Calculated properties

## CdS (space group P42/mnm)
r2SCAN meta-GGA results
lowest optical phonon at the zone centre (negative if imaginary): 16.90 cm⁻¹
mean electronic relative permittivity: 5.163
long-wavelength refractive index (mean over directions): 2.272
experiment: CdS (P63mc): electronic permittivity = 5.26; CdS (greenockite, P63mc): refractive index = 2.506 (at 589 nm)

## tetragonal AgZnAsO$_4$ (space group I$\bar{4}$, #82)
DFT (PBEsol) results
bulk modulus: 48 GPa

## CaLaNi2Si4 (space group Amm2), +3% biaxial strain in the (100) plane, other dimensions held
r2SCAN meta-GGA results
density of states within about 0.2 eV of the Fermi level: 0.407 states/eV per atom
energy relative to the unstrained cell: 22.20 meV/atom
mean in-plane stress, positive in tension: 6.345 GPa

## CdHgZnSe3 (space group Cm)
Stillinger-Weber (force field) results
volume: 26.0 Å³ per atom

## orthorhombic caesium nitrate (CsNO$_3$) (space group Pmmn, #59), -1% isotropic strain within the (100) plane
HSE06 hybrid DFT results
calculated band gap: 5.22 eV

## monoclinic ordered GaSe$_{0.25}$S$_{0.75}$ (space group Cm, #8)
DFT-LDA results
volume: 21.5 Å³ per atom

## tetragonal Y$_2$AuO$_2$ (space group I4/mmm, #139)
HSE06 hybrid DFT results
lowest optical phonon at the zone centre (negative if imaginary): 50.43 cm⁻¹

## tetragonal LaRu$_2$As$_2$ (space group I4/mmm, #139)
DFT (PBEsol) results
resistivity from phonons at 300 K (in the basal plane): 141.7 μΩ cm
resistivity from phonons at 300 K (along c): 27.65 μΩ cm
electron-phonon coupling constant λ: 1.533
electrons' mean free path at 300 K: 3.387 nm

## monoclinic NiCuAg$_3$ (space group Cm, #8), under 8 GPa
r2SCAN meta-GGA results
volume: 13.9 Å³ per atom

## MgZnPb2As4 (space group I-4)
rev-vdW-DF2 results
volume: 28.5 Å³ per atom

## tetragonal PtAu$_4$ (space group I4/m, #87), -1.5% isotropic strain within the (100) plane
DFT (PBEsol) results
remark: without LO-TO splitting
top optical phonon: 148 cm⁻¹

## orthorhombic B$_3$PN$_2$ (space group Cmcm, #63)
r2SCAN meta-GGA results
remark: doubtful: the cells may differ in a second way, such as a distortion that only some of them made, so their differences needn't come from the stated change
hole mass (harmonic mean over directions): 0.320 m_e

## tetragonal TiCd$_2$Sn (space group P4/mmm, #123)
DFT (PBEsol) results
lowest optical phonon at the zone centre (negative if imaginary): 92.86 cm⁻¹
resistivity from phonons at 300 K (in the basal plane): 13.56 μΩ cm
resistivity from phonons at 300 K (along c): 18.19 μΩ cm
electron-phonon coupling constant λ: 0.221
electrons' mean free path at 300 K: 11.73 nm

## MnIr7 (space group Fm-3m)
SevenNet-0 (machine-learned potential) results
remark: not the ground state
volume: 14.3 Å³ per atom

## trigonal silver aluminum disulfide (AgAlS$_2$) (space group P3m1, #156)
DFT (PBEsol) results
volume: 17.9 Å³ per atom
experiment: volume = 18.14 Å³/atom (diffraction)

## orthorhombic Ga$_3$B$_2$P$_5$ (space group Imm2, #44)
DFT-LDA results
hole mass (harmonic mean over directions): 0.235 m_e

## orthorhombic TiAuB (space group Cmcm, #63)
r2SCAN meta-GGA results
density of states within about 0.2 eV of the Fermi level: 0.348 states/eV per atom

## tetragonal Fr$_2$LuAgI$_5$Br (space group I4mm, #107)
r2SCAN meta-GGA results
hole mass (harmonic mean over directions): 0.603 m_e
highest zone-centre vibration of the computed cell: 158.8 cm⁻¹
energy of mixing from Fr2LuAgBr6 and Fr2LuAgI6 in the Fm-3m structure: 4.184 meV/atom

## orthorhombic Ba$_3$GeO (space group Imma, #74)
DFT (PBEsol) results
volume: 29.7 Å³ per atom

## orthorhombic ScTiB$_4$ (space group Immm, #71)
DFT (PBEsol) results
longitudinal speed of sound in a polycrystal: 11.51 km/s
transverse speed of sound in a polycrystal: 7.603 km/s
elastic Debye temperature: 1189 K
experiment: Sc0.5Ti0.5B2 (alloy, P6/mmm): Debye temperature = 1060 K (calorimetric)

## cubic ScAuZnIn (space group F$\bar{4}$3m, #216)
r2SCAN meta-GGA results
lattice constant a: 6.666 Å
density: 9.465 g/cm³
mean distance to the nearest neighbour: 2.887 Å

## tetragonal LaAg$_2$Al$_2$ (space group I4/mmm, #139), at the lattice parameters of LaAg$_2$Sn$_2$
r2SCAN meta-GGA results
density of states within about 0.2 eV of the Fermi level: 0.796 states/eV per atom
Drude plasma energy (mean over directions): 4.790 eV
Drude plasma energy (in the basal plane): 4.678 eV
Drude plasma energy (along c): 5.007 eV
resistivity times mean free path, ρλ (mean over directions): 12.22 10⁻¹⁶ Ω m²
resistivity times mean free path, ρλ (in the basal plane): 12.39 10⁻¹⁶ Ω m²

## rhombohedral RbAuICl (space group R3m, #160)
DFT (PBEsol) results
density: 3.753 g/cm³
mean distance to the nearest neighbour: 2.591 Å
lattice constant a: 5.518 Å
lattice constant c: 22.39 Å
mean distance from the Rb site to its 6 nearest neighbours: 3.485 Å

## hexagonal Cd$_2$MnTe$_3$ (space group P6$_3$mc, #186)
MACE-MPA-0 (machine-learned potential) results
remark: not the ground state; without LO-TO splitting
top optical phonon: 173 cm⁻¹